Sr2HfRuO6 [I4/m] (under biaxial strain of -1% in the (100) plane) was studied in PBEsol, where its magnetic moment equals 0.20 Bohr magnetons per atom.
tetrataenite (NiFe) (pressure: 3 GPa) was studied in PBE, where its magnetic moment equals 1.62 Bohr magnetons per atom. In experiments on NiFe (alloy, Fm-3m) at ambient pressure, the saturation moment per atom is 1.64 μB (magnetic induction).
GeCr2SiTe6 [R3] ([1-100], [11-20] shear strain component = +2.25%) was studied in PBEsol0, where its magnetic moment equals 0.60 Bohr magnetons per atom.
Within PBE0, manganese orthotellurate [R-3] (under biaxial strain of +2% in the (0001) plane) (remark: not the ground state) is found to have a magnetic moment of 1.50 Bohr magnetons per atom.
Within LAK, VFeCoGe [F-43m] (-1.5% uniaxial strain along [111]) (remark: doubtful) is found to have a magnetic moment of 0.50 Bohr magnetons per atom. As measured, unstrained VFeCoGe (alloy, Im-3m) has a saturation moment per atom of 0.4481 μB (100 K, magnetization isotherm to 3 T).
Cr2AgTe4 [Fd-3m] was studied in SCAN, where its magnetic moment equals 0.78 Bohr magnetons per atom.
Within PBE, Cs2LiVP2 [Ibam] is found to have a magnetic moment of 0.17 Bohr magnetons per atom.
Within LDA, cerium antimonide [Fm-3m] (under biaxial strain of -2% in the (001) plane) is found to have a magnetic moment of 0.50 Bohr magnetons per atom. In experiments on unstrained CeSb (field-aligned paramagnetic phase above the 1/3 plateau, Fm-3m), the saturation moment per atom is 1 μB (single crystal, SQUID magnetometry).
VHfS2Se2 [P-3m1] was studied in LDA, where its magnetic moment equals 0.18 Bohr magnetons per atom.
Within PBE+U, SrMn3Cr4O12 [Im-3] is found to have a magnetic moment of 1.15 Bohr magnetons per atom.
Cu2CrP2O8 [P-1] was studied in r2SCAN, where its magnetic moment equals 0.00 Bohr magnetons per atom.
Within HSEsol, TaVSn2S6TeSe [P3m1] (under biaxial strain of +2.4% in the (0001) plane) is found to have a magnetic moment of 0.13 Bohr magnetons per atom.
Within PBE, Sc4Mn4Si7 [Fmmm] is found to have a magnetic moment of 0.12 Bohr magnetons per atom.
Within LDA, VAsCl [Amm2] (uniaxial [001] strain of -2.4%) is found to have a magnetic moment of 0.00 Bohr magnetons per atom.
CoAg [P-6m2] was studied in PBEsol, where its magnetic moment equals 0.84 Bohr magnetons per atom.
Co6PtNi [P-6m2] (uniaxially strained by +2% along [11-20], zero transverse strain) was studied in PBEsol, where its magnetic moment equals 1.38 Bohr magnetons per atom.